- Cu3Al5 (Pm, no. 6): PBEsol density of states within about 0.2 eV of the Fermi energy 0.301 states/eV per atom
- Si2CGe (P-4m2, no. 115), -2% axial strain in the [100] direction: PBE c-axis lattice parameter 5.147 Å, volumetric mass density 3.833 g/cm^3, ⟨d_NN⟩ 2.070 Å, smallest first-neighbour distance of silicon 1.975 Å, longest Si–X distance (X = first-shell neighbor) 2.006 Å, average transverse strain 0.892 %
- Ge5Si3 (P3m1, no. 156), biaxial ε_∥ = +1.2%, (0001) plane: HSE06@PBE calculated minimum direct band gap 0.747 eV
- Zn2SSe (R3m, no. 160): PBEsol electron effective mass 0.13 mₑ
- R-Nb2O5 (C2/m, no. 12), biaxial ε_∥ = -2%, (001) plane: SevenNet-0 (machine-learned potential) ΔE vs. the undeformed cell 12.07 meV per atom, average in-plane normal stress (+ tensile, − compressive) -6.438 GPa
- TaMo (R-3m, no. 166), biaxial ε_∥ = +1.5%, (0001) plane: r2SCAN atomic volume 17 A^3/atom
- ilmenite-type MgGeO3, +1.5% axial strain in the [11-20] direction: LDA ΔE vs. the undeformed cell 1.900 meV per atom, uniaxial stress σ (positive in tension) 4.549 GPa
- BaMnSb2 (I4/mmm, no. 139), at 8 gigapascals: HSE06 maximum atom-resolved spin moment 4.230 μ_B [lab value: BaMnSb2 (I4/mmm): ordered moment 3.95 μB (for Mn, at 4 K, by neutron diffraction, on a single crystal)]